Simulation summary

Within PBE+D3(BJ), a 2D slab of hafnium zirconium sulfide (HfZrS4) [C2/m] (1 layer thick) is found to have an electron affinity of 5.27 eV.
Within SCAN, As_S (4-fold site) in a sheet of hafnium sulfide (HfS3) (dopant: As, 16.7%) (remark: doubtful) is found to have a work function of 5.58 eV.
In the lab, ScAlO3 (perovskite, Pnma) shows a longitudinal speed of sound of 10.08 km/s (isotropic aggregate value) and a transverse speed of sound of 5.72 km/s (isotropic aggregate). scandium aluminum oxide (ScAlO3) [R3c] was studied in DFT (PBE), where its elastic constant C33 equals 245.9 GPa, its elastic constant C44 equals 96.08 GPa, its highest zone-centre vibration of the computed cell equals 679.6 cm⁻¹, its Poisson's ratio (Hill average) equals 0.267, its longitudinal speed of sound in a polycrystal equals 8.836 km/s and its transverse speed of sound in a polycrystal equals 4.982 km/s.
manganese chloride (MnCl2) [C2/m] was studied in r2SCAN+rVV10, where its largest spin moment on one atom equals 4.458 μB.
TaNbO3Se [P31m] was studied in MACE-MPA-0 (machine-learned potential) (remark: doubtful: it includes the strain energy of another functional's geometry), where its formation energy equals -1.86 eV per atom.
Sn2SiGeO8 [P1] was studied in r2SCAN meta-GGA, where its volume equals 16.6 Å³ per atom.
As measured, SrTi0.8Zr0.2O3 (alloy, Pm-3m) has a band gap of 3.19 eV (nanostructure, UV-visible absorption onset). Within DFT (PBE), V_Ti× (site 1 of 2) in strontium zirconium titanium oxide (Sr5ZrTi4O15) [R-3m] (supercell of 25 atoms) is found to have a theoretical widest gap near the Fermi level of 2.184 eV and a theoretical gap between filled and empty levels of 0.000 eV.
Within SevenNet-0 (machine-learned potential), the (11-20) surface of PdNiAgIn2 intermetallic [P3m1] (film 6.5 angstroms in thickness) is found to have a surface energy of 0.79 J/m².
The (110) surface of CoAuSb4 [P2/m] (6.3 Å film) was studied in SevenNet-0 (machine-learned potential), where its surface energy equals 0.29 J/m².
Within DFT (PBEsol), the (010) surface of TaVO5 [P21/m] (5.6 Å film) is found to have a surface energy of 0.57 J/m².
Within DFT (PBEsol), hafnium titanium niobium nitride (Hf2Ti2NbN5) [Imm2] is found to have a volume of 10.5 Å³ per atom.
Within DFT (PBE), the (100) surface of rutile-type IrO2 (film 11.4 angstroms in thickness) is found to have a work function of 6.09 eV.
Measurements on GaAs (F-43m) find a band gap of 1.5 eV (0 K). Within HSE06@PBE, ZB GaAs is found to have a theoretical band gap of 0.77 eV.
Within DFT (PBE), Al substituting for Hg (next to 3 S and 1 Se) in Cd2Hg2S3Se [R3m] (1 in 8) is found to have a lattice constant a of 4.256 Å, a lattice constant c of 41.54 Å, a mean distance from the doped site to its 4 nearest neighbours of 2.366 Å and a change in volume per atom of -0.758 %.
N substituting for C (site 6 of 6) in GeSi5C6 [P3m1] (1 in 24) was studied in DFT (PBE) (remark: doubtful), where its net spin moment of the cell equals 0.122 μB and its largest spin moment on one atom equals 0.009 μB.
As measured, TiO2 (rutile, P42/mnm) has a mean surface energy of 2.2 J/m² (anhydrous surface). The (10-11) surface of titanium oxide (TiO2) [P6222] (film 7.8 angstroms in thickness) was studied in CHGNet 0.3.0 (machine-learned potential), where its surface energy equals 0.28 J/m².